| Formula | Symmetry | Case | Method | Volume [Å³/atom] | experiment |
|---|---|---|---|---|---|
| monoclinic Zn6Te5S | Cm | - | PET-MAD-S 1.6+D3(BJ) (machine-learned potential) | 26.3 | - |
| tetragonal PbHg4Se5 | I-4m2 | - | PET-OMAD-S+D3(BJ) (machine-learned potential) | 29.6 | - |
| monoclinic Mg4SnZnO6 | C2/m | - | r2SCAN+D3(BJ)-ATM | 10.5 | - |
| cubic Na3Sb | - | uniaxial [001] strain of -0.5% | HSE06 | 25.9 | unstrained Na3Sb (P63/mmc): volume = 29.48 Å³/atom (diffraction) |
| Rb2InBiBr6 | R3 | - | HSE06 | 41.4 | - |
| Mg4Te3O | P-43m | - | r2SCANh | 26.1 | - |
| Ag4SrAs2 | R-3m | - | PBEsol | 20.1 | - |
| trigonal Sn5Si2C | P3m1 | 2 GPa | r2SCAN+SOC | 25.4 | - |
| monoclinic Ba3In2As3P | C2 | - | PBEsol | 30.8 | - |
| RbAlPH | P63mc | - | PBEsol | 21.3 | - |
| rhombohedral Cd2Be4S5Se | R3m | - | PET-OMAD-S (machine-learned potential) | 17.8 | - |
| trigonal CdHgZn6Te8 | P3m1 | - | r²SCAN | 30.2 | - |
| trigonal ZrWS2Te2 | P3m1 | - | LDA | 22.3 | - |
| rhombohedral SbInO3 | R3c | - | vdW-DF | 15.9 | - |
| monoclinic CsBeAs | C2/m | - | WC | 28.1 | - |
| rhombohedral CSbO3 | R-3m | - | r2SCAN+D3(BJ) | 12.8 | - |
| tetragonal Nb3CuAg | I4mm | - | PET-OMat-S (machine-learned potential) | 17.0 | - |
| orthorhombic W2Co3Al | Cmmm | biaxially strained by -1.2% in the (001) plane | r2SCAN+SOC | 12.2 | - |
| tetragonal TaVPd2Al2 | P-4m2 | - | PBEsol | 17.2 | - |
| Nb3Mo5 | Im-3m | - | r²SCAN | 16.4 | - |
| tetragonal La2Y2O | P4/mmm | - | r²SCAN | 27.0 | - |
| MnNb | Pm-3m | - | PET-OMAD-S (machine-learned potential) | 13.8 | - |
| monoclinic Ba2In2O5 | P21/c | - | LDA | 21.8 | Ba2In2O5 (Ima2): volume = 16.97 Å³/atom (diffraction) |
| monoclinic Ca2NbN3 | C2/c | - | r2SCAN+D3(BJ)-ATM | 15.2 | - |